Formula	Space group	Case	experiment	Functional	Mean atomic volume [A^3/atom]
Mg2ZnO3	P-3m1, No. 164	-	-	rMS-RPBEl	9.8
NiAg2Cu2Ir2	P1, No. 1	P1-type order, 68% pairs of dissimilar atoms	-	DFT-r2SCAN	13.9
AuSnBi	P-43m, No. 215	-	-	TM	26.3
Ti2PtSe6	C2/m, No. 12	at p = 1.5 GPa	-	r2SCAN+D3(BJ)	21.5
TiIrCuIn	F-43m, No. 216	(111) biaxial strain, ε = -1.6%	-	DFT-r2SCAN	15.3
Cr3WB4	Pc, No. 7	(001) biaxial strain, ε = +2.4%	-	PET-OMAD-S (machine-learned potential)	9.0
Nb10PdPt	C2/m, No. 12	-	-	DFT-HSE06	17.2
ordered In0.75Al0.25P0.5Sb0.5	P3m1, No. 156	(10-10) biaxial strain, ε = +1%	-	PET-OMAD-S (machine-learned potential)	28.6
LaMnCoP2	F222	-	-	MACE-MPA-0 (machine-learned potential)	15.7
In4Ga3P5Bi2	R3m, No. 160	-	-	PET-OMat-S (machine-learned potential)	22.2
Be2Ag4SiGeS8	Amm2	-	-	PET-MAD-S 1.6 (machine-learned potential)	19.4
In2BiSb	P2_1/m, No. 11	(100) biaxial strain, ε = -0.75%	-	MACE-MPA-0 (machine-learned potential)	31.4
ordered Hf0.4Zr0.6Se0.8Te1.2	Cm, No. 8	-	-	rev-vdW-DF2	28.2
Mg2NbSb3	Cmcm, No. 63	-	-	DFT-PBEsol	23.6
MoFe2Pt3	P4/mmm, No. 123	-	-	DFT-PBEsol	13.9
Ba2SrY3Ag3Al3	Imm2, No. 44	-	-	HSE12	28.6
Pd5PbP	P4/mmm, No. 123	-	-	PET-OMAD-S (machine-learned potential)	15.7
Rb2Hg3Pb2S8	P-1, No. 2	-	-	PET-MAD-S 1.6 (machine-learned potential)	29.9
ferric arsenate	I4_1/a, No. 88	at p = 6 GPa	FeAsO4 (P21/c) at ambient pressure: volume 12.36 Å³/atom (diffraction)	DFT-PBEsol	9.5
W5TaNi2	P-4m2	-	-	DFT-HSE06	14.8
LaGa6Al	P4/mmm, No. 123	-	-	DFT-r2SCAN	19.9
silver tetracyanoborate	P-43m, No. 215	uniaxial [001] strain of +0.8%	-	DFT-r2SCAN	18.9
Al8C2S7O	Cm, No. 8	(010) biaxial strain, ε = +1.5%	-	DFT-r2SCAN	19.0
Rb2LaInO4	P2/m, No. 10	-	-	SevenNet-l3i5+D3(BJ) (machine-learned potential)	17.6
Li9BiSb2	Immm, No. 71	(001) biaxial strain, ε = +1.5%	-	SevenNet-l3i5 (machine-learned potential)	18.4
AgInSn	R3m, No. 160	-	-	DFT-PBEsol	22.5
ordered ZnS0.5Se0.5	Cm, No. 8	uniaxial [100] strain of +1%	-	DFT-PBEsol	20.9
Ca2HfO4	I4/mmm	at 15 GPa	-	DFT-r2SCAN	12.9
Co2B3	P6_3/mmc, No. 194	-	-	PET-OMat-S (machine-learned potential)	8.0
tungsten diarsenide	Cmc2_1, No. 36	uniaxial [001] strain of -1.5%	-	DFT-r2SCAN	17.0
strontium superoxide	C2/c, No. 15	-	-	DFT-PBEsol	12.2
Si2CN4	Aea2	-	-	DFT-PBEsol	13.4